Computed values

orthorhombic LaCeIr2Ga6 in Amm2, +2% biaxial strain in the (001) plane; DFT-HSE06; volume per atom 19.9 Å3/atom
trigonal SrRh2P2 in P3_221; PBEsol+U; volume per atom 18.1 Å3/atom
rhombohedral As2SSe2 in R-3m, -2.25% biaxial strain in the (0001) plane, other dimensions held; HSE06+D3(BJ); theoretical band-gap energy 0.76 eV [measured: unstrained As2SSe2 (amorphous): optical gap = 1.94 eV]
orthorhombic LaYCuGe in Amm2; DFT-PBEsol; volume per atom 23.5 Å3/atom
tetragonal ordered Sr0.5Ca0.5O in I4_1/amd, -1.5% uniaxial strain along [110]; DFT-r2SCAN; theoretical smallest direct gap 3.946 eV
tetragonal AgAlSiS4 in I-4, +1% biaxial strain in the (001) plane; MACE-MPA-0 (machine-learned potential); volume per atom 22.6 Å3/atom
triclinic MgZnCdS3 in P1; DFT-HSE06; isotropic aggregate VS 2.544 km/s; θD from elastic constants 300.7 K
tetragonal Mg2AgGaTe4 in I-42m, +3% uniaxial strain along [001]; PET-OMAD-S (machine-learned potential) (remark: without LO-TO splitting); highest Γ-point phonon frequency 259 1/cm
Ru2Cu3 in I4/mmm; DFT-HSE06; density of states within about 0.2 eV of the Fermi energy 0.617 states/eV per atom
trigonal SnGeSi4 in P3m1, +1.6% uniaxial strain along [0001], other dimensions held; DFT-PBEsol; density of states within about 0.4 eV of the Fermi energy 0.117 states/eV per atom; strain energy per atom 2.835 meV atom⁻¹; uniaxial stress σ (positive in tension) 2.467 GPa
hexagonal TiCu2 in P6/mmm; DFT-HSE06; density of states within about 0.4 eV of the Fermi energy 0.581 states/eV per atom
AuGeAs in R3m; AFQMC; E_coh 3.534 eV/atom
tetragonal Sr2InO3F in P4/nmm; DFT-r2SCAN; electron effective mass m* 0.37 m_e
rhombohedral La2AgAu in R3m; DFT-HSE06; volume per atom 31.1 Å3/atom
ZnTe in F-43m, -0.5% biaxial strain in the (001) plane; mBEEF; volume per atom 29.0 Å3/atom [measured: unstrained ZnTe (F-43m): volume = 28.22 Å³/atom (diffraction)]
tetragonal Nb3Ru4Cu in I4/mmm, -1.2% biaxial strain in the (001) plane; SevenNet-l3i5 (machine-learned potential) (remark: without LO-TO splitting); highest Γ-point phonon frequency 222 1/cm
rhombohedral InFBrI in R3m; RPA@r²SCAN; ΔHf -1.23 eV/atom
orthorhombic Hf2Ta2CN2 in Imm2; DFT-r2SCAN (remark: without LO-TO splitting); highest Γ-point phonon frequency 629 1/cm
tetragonal Ba3MgAg2 in P4/mmm; DFT-PBEsol; density of states within about 0.4 eV of the Fermi energy 0.900 states/eV per atom
rhombohedral SrNiCu2 in R-3m; SCAN; volume per atom 18.8 Å3/atom
cubic strontium lutetium oxide (SrLu2O4) in Fd-3m, on the lattice of CaLu2O4; DFT-PBEsol; theoretical band-gap energy 3.34 eV
ZnCdHg2SeTe3 in Pmm2; DFT-PBEsol; isotropic aggregate VS 1.507 km/s; θD from elastic constants 160.3 K
monoclinic CsBeBrCl2 in Cc; DFT-PBEsol; electron effective mass m* 0.41 m_e
2H delafossite silver aluminium oxide; DFT-r2SCAN; theoretical band-gap energy 1.90 eV [measured: AgAlO2 (β, cristobalite type): band gap = 2.83 eV]
tetragonal Sc3Zr in P4/mmm; DFT-HSE06 (remark: doubtful: it includes the strain energy of another functional's geometry); ΔHf 0.05 eV/atom
Ta5Ru3 in P4/mmm; DFT (LDA) (remark: doubtful: the average over energy may be far from the value at the Fermi level itself, and can even change the other way); density of states within about 0.2 eV of the Fermi energy 1.057 states/eV per atom
hexagonal TaPdS2 in P-6m2, on the lattice of VPdS2; AM05; density of states within about 0.2 eV of the Fermi energy 0.401 states/eV per atom; mean Fermi speed 4.297 10⁵ m/s
cubic TaNiSi in F-43m, at 15 GPa; DFT-r2SCAN (remark: doubtful); λe-ph 1.445; mean free path of electrons at room temperature 1.503 nm
hexagonal CaGaAsO in P6_3mc; MS-PBEl; hole effective mass (harmonic mean over directions) 0.207 m_e
trigonal ScTlGeF6 in P312; PET-MAD-S 1.6 (machine-learned potential); lowest zone-center optical phonon frequency (negative if imaginary) -119.4 1/cm
rock-salt hafnium(III) nitride in Fm-3m, +1.6% uniaxial strain along [111]; DFT-r2SCAN; e-ph resistivity at room temperature (I ∥ ab) 16.47 μΩ cm; phonon-induced electrical resistivity in the c direction at room temperature 16.02 μΩ cm; λe-ph 0.972; mean free path of electrons at room temperature 4.229 nm [measured: unstrained HfN (cubic, Fm-3m): resistivity = 33 μΩ cm (298 K); unstrained HfN (rock-salt, Fm-3m): resistivity = 33 μΩ cm (bulk, approximate)]
Ta2TiGeSi5 in C2; LAK; density of states within about 0.2 eV of the Fermi energy 0.224 states/eV per atom